Computed values

Ir2YSi2 [P4/nmm], +2.4% uniaxial strain along [001] / DFT-PBEsol / atomic volume: 16.5 Å³/atom [experiment: unstrained Ir2YSi2 (P4/nmm): volume = 16.12 Å³/atom (293 K, diffraction)]
Ba6ScPbO2 [P4/mmm], P4/mmm order with 67% unlike pairs / DFT-r2SCAN / atomic volume: 34.0 Å³/atom
TaTi [P4/nmm], -3% biaxial strain in the (100) plane / SCAN / atomic volume: 16.9 Å³/atom
Mg4SrO5 [C2/m], +3% biaxial strain in the (001) plane / PET-OMat-S (machine-learned potential) / atomic volume: 11.8 Å³/atom